DFT results

Crystal; Space group; System; Functional; Remark; Magnetization M [μB per atom]; measured
Al₄Mn₂NiPd; #47; -; SOGGA; -; 0.50; -
orthorhombic CuGeO₃; -; +4.5% shear strain between [001] and [100]; rev-vdW-DF2; -; 0.19; -
Ba6FeCoC8; P-1; -; DFT (PBEsol); -; 0.07; -
Al₃Np; #221; +4.5% uniaxial strain along [110]; LDA (VWN); not the ground state; 0.96; -
fct CoPt; -; +4.5% biaxial strain in the (001) plane; DFT (PBEsol); -; 1.17; unstrained CoPt (P4/mmm): net moment = 1.2 μB/atom
AgNi2IO6; R3; +2% biaxial strain in the (0001) plane, other dimensions held; DFT (PBEsol); not the ground state; 0.40; -
hcp Ni; #194; +1.5% shear strain between [0001] and [1-100]; LAK; -; 0.74; unstrained Ni (fcc, Fm-3m): saturation moment per atom = 0.61 μB (0 K)
H6VO3F3; R3m; at 3 GPa; v2-sregTM; -; 0.15; -
Al₂Fe₃Mn; #65; at 8 GPa; TASK; -; 1.49; -
C10H24N2NiO6; C2; at 3 GPa; TASK; -; 0.05; -
FeNiSn; F-43m; -; PBEsol+SOC; -; 1.11; -
Ba₂MnO₈P₂; #12; +1.6% biaxial strain in the (001) plane, other dimensions held; GAM; -; 0.38; -
Fe₃Hf₄Ir; #123; -; vdW-DF-cx; -; 0.10; -
MgRh₂V; #225; -; LAK; -; 0.25; -
Fe₂O₇P₂; #14; -; AM05; -; 0.73; -
wolframite-type NiO₄W; -; -; HSEsol; -; 0.33; -